With hybrid DFT (HSE06), we obtain for double perovskite barium magnesium tungstate a computed smallest direct gap of 4.193 eV. With DFT (PBEsol), we obtain for InGaO3 (space group R3c) (+1.6% biaxial strain in the (0001) plane) (remark: without LO-TO splitting) a top zone-centre optical mode of 611 cm-1. With r²SCAN+rVV10, we obtain for GeBi2Te4 (space group R3m) a volumetric mass density of 7.264 g/cm3, a mean distance to the closest neighbouring atom of 3.019 angstrom, a cell length a of 4.323 angstrom, a lattice parameter c of 42.41 angstrom and a mean Bi-site bond distance (CN = 6) of 3.153 angstrom. As measured, GeBi2Te4 (hexagonal, R-3m) has a density of 7.54 g/cm³ (experimental density). With CHGNet 0.3.0 (machine-learned potential), we obtain for 2H-indium monoarsenide (remark: without LO-TO splitting) a top zone-centre optical mode of 140 cm-1. Experiment gives InAs (P63mc) a highest zone-centre phonon of 217.2 cm⁻¹ (nanostructure, 78 K, Raman scattering). With PET-OMAD-S (machine-learned potential), we obtain for spinel magnesium gallium oxide (space group Fd-3m) (-1% biaxial strain in the (001) plane) a volume of 10 A^3/atom. With DFT (PBEsol), we obtain for Bi4PO4I (space group C2/m) a volume of 19 A^3/atom. Calculations on ε-FeSi (space group P213) with DFT (PBEsol) (remark: without LO-TO splitting) yield a top zone-centre optical mode of 481 cm-1. In the lab, FeSi (P213) shows a highest zone-centre phonon of 454 cm⁻¹ (cubic B20, single crystal, 4 K, far-infrared reflectivity). Calculations on Ga5P2As3 (space group I-4m2) (+0.5% uniaxial strain along [100]) with PET-OMAD-S+D3(BJ) (machine-learned potential) yield a strain energy of 0.191 meV/atom and a tension-positive uniaxial stress of 0.559 GPa. With SevenNet-0 (machine-learned potential), we obtain for Sn2FeMn5 (space group Amm2) a formation enthalpy of 0.1 eV/atom. With DFT (PBE), we obtain for Ti2WMoSi4 (space group Pmm2) (-3% biaxial strain in the (001) plane) a near-Fermi-level density of states (DOS, window half-width ≈ 0.2 eV) of 0.477 states/eV per atom. With PBE+D3(BJ), we obtain for CdCu2SiSe4 (space group I-4) a computed band gap of 0.4 eV. Calculations on a sheet of MoSeTe (+1% biaxial strain in its plane) with Stillinger-Weber (force field) yield a strain energy of 2.432 meV/atom and a mean normal membrane stress (tension positive) of 1.118 N/m. With CHGNet 0.3.0 (machine-learned potential), we obtain for Sn3SeTe2 (space group P-3m1) a volume of 31 A^3/atom. Calculations on 3R-MoS2 (space group R3m) (+1% uniaxial strain along [0001]) with GFN1-xTB (tight binding) (remark: doubtful: it relaxed to a cell whose proportions differ from the given one's by over 8%) yield a computed smallest direct gap of 1.388 eV. With MEAM (force field), we obtain for fcc nickel (-1% biaxial strain in the (111) plane) a strain energy of 2.934 meV/atom and an average in-plane stress (σxx + σyy)/2 (tensile > 0) of -4.419 GPa. Calculations on B2 CoAl (space group Pm-3m) (on the lattice of CoFe) with DFT (PBE) yield a near-Fermi-level density of states (DOS, window half-width ≈ 0.2 eV) of 0.440 states/eV per atom, an average Fermi velocity of 3.062 10⁵ m/s and a maximum spin magnetic moment on a single atom of 0.000 μB.